Crystal, Symmetry, System, measured, Functional, Result
rock salt InTe, -, -2% equibiaxial strain in (111), -, vdW-DF-C09, density of states N(E) averaged over approximately EF ± 0.2 eV 0.457 states/eV per atom; avg. Fermi velocity vF 10.03 10⁵ m/s; average of the two in-plane principal stresses (tension taken as positive) -1.320 GPa
Pd2CuIn, P-6m2, -, -, r2SCAN meta-GGA, density of states N(E) averaged over approximately EF ± 0.2 eV 0.374 states/eV per atom; avg. Fermi velocity vF 6.968 10⁵ m/s; unscreened plasma energy averaged over polarisation directions 5.741 eV; in-plane Drude plasma frequency 5.678 eV; intraband plasma frequency ωp (E ∥ c) 5.867 eV; direction-averaged resistivity scaling figure of merit (ρ0λ) 11.42 10⁻¹⁶ Ω m²
NiB, Cmcm, -0.8% biaxial strain in the (100) plane, -, r2SCAN meta-GGA, density of states N(E) averaged over approximately EF ± 0.2 eV 0.269 states/eV per atom; avg. Fermi velocity vF 4.759 10⁵ m/s; unscreened plasma energy averaged over polarisation directions 4.982 eV; direction-averaged resistivity scaling figure of merit (ρ0λ) 11.21 10⁻¹⁶ Ω m²; elastic strain energy 1.335 meV atom⁻¹; average of the two in-plane principal stresses (tension taken as positive) -3.535 GPa
SrRh2, Fd-3m, -, -, DFT-LDA, density of states N(E) averaged over approximately EF ± 0.2 eV 1.113 states/eV per atom
CsCl-type MgAu, -, -0.8% uniaxial deformation along [001], -, vdW-DF-cx, density of states N(E) averaged over approximately EF ± 0.2 eV 0.273 states/eV per atom; avg. Fermi velocity vF 13.06 10⁵ m/s; unscreened plasma energy averaged over polarisation directions 8.806 eV; in-plane Drude plasma frequency 8.810 eV; intraband plasma frequency ωp (E ∥ c) 8.800 eV; direction-averaged resistivity scaling figure of merit (ρ0λ) 8.781 10⁻¹⁶ Ω m²
LaGa2, P6/mmm, lattice fixed to that of YGa2, -, PBE+rVV10L, density of states N(E) averaged over approximately EF ± 0.2 eV 0.620 states/eV per atom; avg. Fermi velocity vF 4.215 10⁵ m/s
VAlB, Cmcm, -, -, DFT-LDA, density of states N(E) averaged over approximately EF ± 0.2 eV 0.616 states/eV per atom
Al, Fm-3m, -, "plasma energy = 14.8 eV, product of resistivity and mean free path = 7.6 10⁻¹⁶ Ω m² (single crystal, by Fuchs' model, residual resistivity against thickness)", GGA-PBE, density of states N(E) averaged over approximately EF ± 0.2 eV 0.409 states/eV per atom; avg. Fermi velocity vF 14.19 10⁵ m/s; unscreened plasma energy averaged over polarisation directions 12.49 eV; direction-averaged resistivity scaling figure of merit (ρ0λ) 4.989 10⁻¹⁶ Ω m²
InAuPdSn, P3m1, -, -, r2SCAN meta-GGA, density of states N(E) averaged over approximately EF ± 0.2 eV 0.482 states/eV per atom; avg. Fermi velocity vF 8.330 10⁵ m/s; unscreened plasma energy averaged over polarisation directions 7.137 eV; in-plane Drude plasma frequency 7.697 eV; intraband plasma frequency ωp (E ∥ c) 5.859 eV; direction-averaged resistivity scaling figure of merit (ρ0λ) 9.553 10⁻¹⁶ Ω m²
IrCuAl2, P-6m2, lattice fixed to that of AgCuAl2, -, DFT-LDA, density of states N(E) averaged over approximately EF ± 0.2 eV 0.538 states/eV per atom
YCu, Pm-3m, -, "C11 = 113.4 GPa (300 K, experiment quoted from Morris et al. 2004), C12 = 48.4 GPa (300 K, experiment quoted from Morris et al. 2004)", r2SCAN meta-GGA, density of states N(E) averaged over approximately EF ± 0.2 eV 0.553 states/eV per atom; avg. Fermi velocity vF 6.283 10⁵ m/s; Hill-averaged shear modulus GH 36.79 GPa; aggregate Young's modulus Y (VRH) 94.91 GPa; single-crystal elastic constant C11 123.5 GPa; single-crystal elastic constant C12 51.16 GPa
B2 LiAg, -, -, -, LAK, density of states N(E) averaged over approximately EF ± 0.2 eV 0.283 states/eV per atom
fluorite-type CoSi2, -, +0.75% uniaxial deformation along [001], unstrained CoSi2 (Fm-3m): plasma energy = 5.8 eV (optical), GGA-PBEsol, density of states N(E) averaged over approximately EF ± 0.2 eV 0.340 states/eV per atom; avg. Fermi velocity vF 7.512 10⁵ m/s; unscreened plasma energy averaged over polarisation directions 6.428 eV; in-plane Drude plasma frequency 6.408 eV; intraband plasma frequency ωp (E ∥ c) 6.467 eV; direction-averaged resistivity scaling figure of merit (ρ0λ) 9.296 10⁻¹⁶ Ω m²
TaTi2C3, P-3m1, lattice fixed to that of ZrTi2C3, -, GGA-PBE, density of states N(E) averaged over approximately EF ± 0.2 eV 0.266 states/eV per atom
PdBi, P63/mmc, -, -, WC, density of states N(E) averaged over approximately EF ± 0.2 eV 0.477 states/eV per atom; avg. Fermi velocity vF 8.335 10⁵ m/s
AgCuSb2, P-3m1, -, -, r2SCAN meta-GGA, density of states N(E) averaged over approximately EF ± 0.2 eV 0.422 states/eV per atom; avg. Fermi velocity vF 7.441 10⁵ m/s; unscreened plasma energy averaged over polarisation directions 6.553 eV; in-plane Drude plasma frequency 6.818 eV; intraband plasma frequency ωp (E ∥ c) 5.988 eV; direction-averaged resistivity scaling figure of merit (ρ0λ) 10.97 10⁻¹⁶ Ω m²